DFT results

Formula	Symmetry	System	experimental value	Method	Remark	Result
MoN	No. 194	-0.75% uniaxial strain along [0001]	-	HSE06	-	electronic DOS in a window of about ±0.2 eV centered on the Fermi energy 0.277 states/eV per atom; strain energy 1.197 meV per atom; uniaxial stress (+ tensile, − compressive) -5.655 GPa
MnScAlS₂Se₂	No. 1	-	-	BEEF-vdW	-	formation enthalpy -1.1 eV atom⁻¹
In₃GaAsPSb₂	No. 8	-	-	BEEF-vdW	without LO-TO splitting	maximum zone-center phonon frequency (no LO-TO splitting) 308 cm⁻¹
wurtzite GaP	No. 186	+1.5% biaxial strain in the (11-20) plane	GaP (P63mc): band gap = 2.19 eV (nanostructure, film, 10 K, photoluminescence excitation)	PBEsol	-	theoretical E_gap 1.2 eV
Sc₂NiAs	No. 38	-	-	PET-OMat-S (machine-learned potential)	-	lowest Γ-point phonon frequency excluding acoustic modes (imaginary reported as negative) 124.7 cm⁻¹
hexagonal Na₃Sb	No. 194	at 2 GPa	Na3Sb (α, P63/mmc) at ambient pressure: band gap = 1.1 eV	TPSSh	-	theoretical minimum vertical band gap 1.275 eV
BaZn2AgGa	I4mm	-	-	r2SCAN	-	electronic DOS in a window of about ±0.4 eV centered on the Fermi energy 0.478 states/eV per atom; max. Γ phonon freq. (computed cell) 183.3 cm⁻¹; formation energy referenced to the I4mm phases of BaZn₃Ga and BaAg₃Ga -4.557 meV per atom
Ni₃Si	No. 221	+6.75% shear strain between [110] and [001]	-	HSE06	-	lowest Γ-point phonon frequency excluding acoustic modes (imaginary reported as negative) 167.5 cm⁻¹
NbNS	No. 14	-	-	r2SCAN+D3(BJ)-ATM	-	electronic DOS in a window of about ±0.4 eV centered on the Fermi energy 0.345 states/eV per atom
CaSiN2	I-42d	-	CaSiN2 (orthorhombic, Pbca): optical gap = 4.16 eV (approximate value, diffuse reflection spectrum)	DD-RSH-CAM	-	theoretical E_gap 6.1 eV
SnBi₄Se₇	No. 164	-	-	r2SCAN+rVV10	-	conduction-band effective mass 0.17 m_e
BaPt2As	I-42d	-	-	OFR2	-	formation enthalpy -0.8 eV atom⁻¹
MgHg₃S₄	No. 121	-	-	PET-OMat-S+D3(BJ) (machine-learned potential)	-	lowest Γ-point phonon frequency excluding acoustic modes (imaginary reported as negative) 31.88 cm⁻¹; average lattice thermal conductivity at 300 K 0.824 W/m·K; basal-plane (⊥ c) lattice thermal conductivity at T = 300 K 0.854 W/m·K; phonon thermal conductivity along the c-axis at 300 K 0.766 W/m·K; directionally averaged lattice thermal conductivity at 300 K without isotope scattering 0.829 W/m·K
beta-Ga₂Se₃	No. 9	-	-	r2SCAN	-	distance from selenium to the closest atom in its first coordination shell 2.336 Å; longest Se–neighbour distance in the first coordination sphere 2.470 Å
AuCu₂In	No. 123	-	-	PBEsol	-	lowest Γ-point phonon frequency excluding acoustic modes (imaginary reported as negative) 73.97 cm⁻¹
PdCoO₂ delafossite	-	-0.75% uniaxial strain along [1-100]	-	PBEsol	-	electronic DOS in a window of about ±0.2 eV centered on the Fermi energy 0.163 states/eV per atom; Fermi velocity averaged over the Fermi surface 5.259 10⁵ m/s; strain energy 0.441 meV per atom; uniaxial stress (+ tensile, − compressive) -1.911 GPa
SnGe₇	No. 156	-	Ge0.875Sn0.125 (alloy, diamond cubic, biaxially strained, Fd-3m): highest zone-centre phonon = 295 cm⁻¹ (film, 125 K, Raman spectroscopy)	r2SCAN	without LO-TO splitting	maximum zone-center phonon frequency (no LO-TO splitting) 285 cm⁻¹
ZnAl₂SnN₄	No. 82	-	-	HISS	-	theoretical E_gap 3.9 eV
CaZnSi	No. 194	-	-	vdW-DF3-opt1	-	volume 20 Å^3/atom
ScGaF₆	No. 225	-	-	LDA	-	theoretical minimum vertical band gap 6.663 eV
Ta₂Co	No. 140	-3% biaxial strain in the (001) plane	unstrained Ta2Co (I4/mcm): volume = 15.49 Å³/atom (diffraction)	PBEsol	-	volume 15 Å^3/atom
Pb₂MgSSe₂	No. 44	+1.5% uniaxial strain along [100]	-	LDA	-	strain energy 1.238 meV per atom; uniaxial stress (+ tensile, − compressive) 1.114 GPa
TiAu4	I4/m	-	-	PET-OMAD-S (machine-learned potential)	-	lowest Γ-point phonon frequency excluding acoustic modes (imaginary reported as negative) 70.76 cm⁻¹
Ti₂Si₃C₅	No. 44	-	-	r2SCAN	-	Debye temperature derived from elastic moduli 804.1 K